Formula, Symmetry, System, Theory, Result, expt.
indium tantalate, "Cmmm, #65", biaxially strained by +3% in the (001) plane, DFT-HSE06, volume 12.9 Å³ per atom, unstrained InTaO4 (P2/c): volume 11.98 Å³/atom (diffraction)
Cs2PoBrCl5, "I4mm, #107", -, DD-r2SCANH, theoretical band gap 5.15 eV, -
CaSiTeO6, "P-6c2, #188", +3% [0001] uniaxial strain, DFT-r2SCAN, lowest optical phonon at the zone centre (negative if imaginary) 58.10 cm⁻¹; mean electronic relative permittivity 3.159; long-wavelength refractive index (mean over directions) 1.777; birefringence (extraordinary less ordinary index) -0.140, -
BaCaAg2As2, "P-3m1, #164", -, BEEF-vdW, bulk modulus 45 GPa, -
YHfNi, "P4/nmm, #129", -, DFT (LDA), density of states within about 0.2 eV of the Fermi level 0.960 states/eV per atom, -
VMo4, "R-3m, #166", -, DFT-HSE06, elastic constant C33 408.4 GPa; elastic constant C44 152.8 GPa; Poisson's ratio (Hill average) 0.301; longitudinal speed of sound in a polycrystal 6.774 km/s; transverse speed of sound in a polycrystal 3.617 km/s; elastic Debye temperature 489.0 K, -
NiZnGa, "P42/mmc, #131", -, DFT-HSE06, density of states within about 0.2 eV of the Fermi level 0.270 states/eV per atom, -
Ti6InGaN2, "Fm-3m, #225", -, HISS, volume 13.8 Å³ per atom, -